DFT results

When H2CdO2 (space group No. 164) (uniaxially strained by -0.5% along [0001]) is calculated with MACE-MPA-0+D3(BJ) (machine-learned potential), the volume is 10.1 Å³/atom. In the lab, unstrained H2CdO2 (Cm) shows a volume of 9.85 Å³/atom (diffraction).
When Si2GeO6 (space group No. 5) (under biaxial strain of -2% in the (001) plane) is calculated with PBE (remark: doubtful), the hole mass (harmonic mean over directions) is 3.944 m_e.
When Sn2KRbO3 (space group No. 166) (under biaxial strain of -1% in the (0001) plane) is calculated with HSE06@PBE, the calculated band gap is 1.58 eV.
When CoFe5Te6 (space group No. 164) is calculated with MACE-MPA-0 (machine-learned potential) (remark: without LO-TO splitting), the highest zone-center phonon frequency is 205 cm-1.
We ran GFN1-xTB (tight binding) on BN (space group No. 187) (uniaxially strained by +3% along [11-20]) and found that its volume is 9.4 Å³/atom. In the lab, unstrained BN (F-43m) shows a volume of 5.91 Å³/atom (diffraction).
When Ag2SeP (space group No. 166) (at 5 gigapascals) is calculated with PBEsol, the volume is 17.5 Å³/atom.
When Co3Ta (space group No. 166) is calculated with PBE, the density of states within about 0.4 eV of the Fermi level is 1.035 states/eV per atom.
We ran GW (G0W0 from PBE) on zinc-blende BP (space group F-43m) and found that its calculated band gap is 1.95 eV. As measured, it has a band gap of 2.0 eV (298 K).
When TiSiC2 (space group No. 156) (at 6 gigapascals) is calculated with GLLB-SC, the mean electron effective mass is 1.01 m_e.
When Ge-IV is calculated with GFN1-xTB (tight binding), the volume is 22.6 Å³/atom. As measured, Ge (Fd-3m) has a volume of 22.63 Å³/atom (diffraction).
When Pd3Hf (space group No. 166) is calculated with LDA, the calculated band gap is 0.00 eV.
We ran PBEsol on GeScSbSe4 (space group No. 119) (uniaxially strained by -2.4% along [001]) and found that its volume is 23.6 Å³/atom.
When NiRu3Y2 (space group No. 166) (under biaxial strain of +1% in the (11-20) plane) is calculated with PBEsol, the strain normal to the (11-20) plane is -1.076 %.
When FeBi2ScO6 (space group No. 146) (uniaxially strained by +0.75% along [0001]) is calculated with PBEsol (remark: not the ground state), the volume is 13.0 Å³/atom.
When ZrSnBa2O6 (space group No. 123) is calculated with r²SCAN (remark: doubtful), the hole mass (harmonic mean over directions) is 1.393 m_e.
When Al2InScO6 (space group No. 146) is calculated with PBEsol (remark: doubtful), the hole mass (harmonic mean over directions) is 4.759 m_e.
When zinc-blende AlSb (uniaxially strained by -0.8% along [110]) is calculated with r²SCAN, the volume is 29.3 Å³/atom. In the lab, unstrained AlSb (F-43m) shows a volume of 28.86 Å³/atom (diffraction).
We ran PBE on orthorhombic MgSiN2 (space group Pna21) (+1% biaxial strain in the (010) plane, other dimensions held) and found that its mean distance to the nearest neighbour is 1.845 Å, its shortest distance from N to its first shell of neighbours is 1.753 Å and its longest distance from N to its first shell of neighbours is 1.781 Å.
When ScNbCS (space group R3m) (-0.8% uniaxial strain along [0001]) is calculated with r²SCAN, the density of states within about 0.2 eV of the Fermi level is 0.271 states/eV per atom, the mean Fermi velocity is 3.309 10⁵ m/s, the energy relative to the unstrained cell is 0.812 meV/atom and the uniaxial stress, positive in tension is -2.027 GPa.
When Ti2NbMoS8 (space group C2/m) (+0.5% biaxial strain in the (100) plane) is calculated with PBE, the density of states within about 0.4 eV of the Fermi level is 0.473 states/eV per atom.
When TaMoS2Te2 (space group P3m1) is calculated with RPBE, the density of states within about 0.2 eV of the Fermi level is 0.602 states/eV per atom.
When PbSc2SrO6 (space group No. 123) is calculated with PBE, the density of states within about 0.2 eV of the Fermi level is 0.973 states/eV per atom.
We ran PET-OMat-S (machine-learned potential) on ordered LiCl0.5Br0.5 (space group No. 166) (under +2.25% shear between [1-100] and [0001]) and found that its energy relative to the unstrained cell is 0.469 meV/atom and its shear stress is 0.355 GPa.
When MoSiC2 (space group P63mc) is calculated with LDA, the formation energy is 0.29 eV/atom.